{"compound": "HfSnSiGeO8", "space_group": "Imm2, no. 44", "method": "DFT (PBEsol)", "hole mass (harmonic mean over directions) [m_e]": 1.504}
{"compound": "gallium nitride", "system": "-0.75% biaxial strain in the (0001) plane", "experimental value": "unstrained GaN (hexagonal, P63mc): a = 3.189, c = 5.186 Å; unstrained GaN (wurtzite, P63mc): density 6.1 g/cm³ (300 K)", "method": "DFT (PBEsol)", "lattice constant a [Å]": 3.158, "lattice constant c [Å]": 5.202, "density [g/cm³]": 6.191, "mean distance to the nearest neighbour [Å]": 1.936, "shortest distance from Ga to its first shell of neighbours [Å]": 1.936, "longest distance from Ga to its first shell of neighbours [Å]": 1.949}
{"compound": "Ag2CdSiSe4", "space_group": "Aem2, no. 39", "method": "DFT (PBEsol)", "density [g/cm³]": 5.571, "mean distance to the nearest neighbour [Å]": 2.409, "lattice constant a [Å]": 8.395, "lattice constant b [Å]": 8.397, "lattice constant c [Å]": 11.37}
{"compound": "Pt4Tl2Bi3Br3", "system": "sheet, on the lattice of Pt4Tl2Bi3I3", "method": "HSE06@PBE", "calculated band gap [eV]": 1.75}
{"compound": "gallium selenide", "space_group": "F-43m, no. 216", "experimental value": "GaSe (P63/mmc): volume 24.24 Å³/atom (diffraction)", "method": "PBE+D3(BJ)", "volume [Å³ per atom]": 28.4}
{"compound": "Mn3Co2O5", "space_group": "R-3m, no. 166", "method": "DFT (PBE)", "net moment [μB per atom]": 1.84}
{"compound": "Gd3Hg4Ge", "space_group": "I4/mcm, no. 140", "method": "PBE+U", "volume [Å³ per atom]": 25.4}
{"compound": "HfZrO4", "space_group": "Pc", "system": "-2.4% biaxial strain in the (001) plane", "method": "DFT (r2SCAN)", "remark": "doubtful", "mean electron mass [electron masses]": 1.34}
{"compound": "Zn3S2Se", "space_group": "Cm, no. 8", "method": "Stillinger-Weber (force field)", "volume [Å³ per atom]": 21.0}
{"compound": "W2PtAl5", "space_group": "P4/mmm", "method": "EAM (force field)", "volume [Å³ per atom]": 16.6}
{"compound": "Li2TaVO6", "space_group": "P4/m, no. 83", "method": "BLYP+U", "remark": "doubtful", "mean electron mass [electron masses]": 0.62}
{"compound": "ordered SbP0.5As1.5Ga", "space_group": "Cm, no. 8", "method": "DFT (PBEsol)", "mean distance from the Sb site to its 4 nearest neighbours [Å]": 2.811}